[DFT (PBE)] FeCr5Se3Te3 in P3m1, -1.5% biaxial strain in the (0001) plane, other dimensions held: DOS within ~0.4 eV of E_F = 0.698 states/eV per atom, spin polarization near the Fermi level = 19.49 %, max. atomic spin moment m_s = 3.482 μ_B
[rSCAN] NiW in P4/mmm, +3.6% shear strain between [100] and [001]: DOS within ~0.2 eV of E_F = 0.848 states/eV per atom, ΔE vs. the undeformed cell = 8.461 meV atom⁻¹, shear component of the stress tensor = 5.729 GPa
[DFT (PBE)] SnMgO3 in C2/m, on the lattice of CdSnO3: computed minimum direct band gap = 1.402 eV
[SCAN] NbMoC2 in Pmm2, +1% biaxial strain in the (001) plane, other dimensions held: computed electronic band gap = 0.00 eV
[DFT (PBE)] BaMgTe2O7 in Ama2, +3% uniaxial strain along [100], other dimensions held: ΔE vs. the undeformed cell = 7.721 meV atom⁻¹, uniaxial stress (tension positive) = 5.697 GPa
[r2SCAN meta-GGA] Zr2SrBaO6 in Cmmm: formation energy = -3.63 eV per atom
[DFT-LDA] cubic perovskite AlYO3, at 2.5 GPa: computed electronic band gap = 2.77 eV
[DFT (PBE)] Fe3Sm3B2C3 in P63/mmc: atomic volume = 14.3 Å³/atom
[HSE03] MoTi2TaCN3 in P3m1: max. atomic spin moment m_s = 0.450 μ_B
[MACE-MPA-0 (machine-learned potential)] Cd6Se5Te in R3, -2% uniaxial strain along [0001]: atomic volume = 31.0 Å³/atom
[DFT (PBE)] Ti3HfO8 in Pmm2: density = 4.936 g/cm^3, average nearest-neighbour interatomic distance = 1.895 Å, unit cell dimension a = 3.802 Å, lattice constant b = 6.204 Å, c lattice constant = 6.420 Å, ⟨d⟩ from the Ti site to its 4 NNs = 1.914 Å
[MACE-MPA-0 (machine-learned potential)] Zn2Mn6CSe in P4/mmm: elastic modulus C44 = 10.12 GPa, ν_VRH = 0.335
[DFT (PBE)] AlCuAg in I4mm: DOS within ~0.2 eV of E_F = 0.232 states/eV per atom, average v_F = 10.91 10⁵ m/s
[r²SCAN+D3(BJ)] SnSi7C8 in P3m1, -3% uniaxial strain along [0001]: atomic volume = 10.6 Å³/atom
[PBE0@PBE] AlInPAs in Pmm2, +3% biaxial strain in the (001) plane, other dimensions held: computed minimum direct band gap = 1.884 eV
[WC] SnAl2Zr in Pmm2: DOS within ~0.2 eV of E_F = 0.418 states/eV per atom
[SCAN] SnSiO4 in Pmma, on the lattice of GeSiO4 (remark: doubtful): hole eff. mass (directional harmonic avg.) = 1.201 m0
[PBE+D3(BJ)] VW2MoS8 in P3m1, at 0.5 GPa: DOS within ~0.4 eV of E_F = 0.159 states/eV per atom, spin polarization near the Fermi level = -22.12 %, max. atomic spin moment m_s = 0.708 μ_B
[PBE+D3] alpha-PbO in P4/nmm (remark: without LO-TO splitting): top zone-centre optical mode = 382 cm^-1
[PBE0] zinc-blende ScN in F-43m: computed electronic band gap = 4.39 eV; vs experiment: ScN (rock salt, Fm-3m): band gap 1.2 eV (ARPES)
[rev-vdW-DF2] MoVSeTe3 in P-3m1: atomic volume = 23.9 Å³/atom
[DFT (PBEsol)] Al3InO6 in R3: electron effective mass = 0.36 m0
[PET-OMAD-S (machine-learned potential)] CdMgF4 in Cmmm, +3% biaxial strain in the (010) plane, other dimensions held: wavenumber of the lowest-lying optical phonon at the Brillouin zone centre (negative if imaginary) = 79.97 cm^-1
[HSE06 hybrid DFT] Al6MoO12 in R-3, +2.25% shear strain between [11-20] and [1-100]: computed electronic band gap = 3.67 eV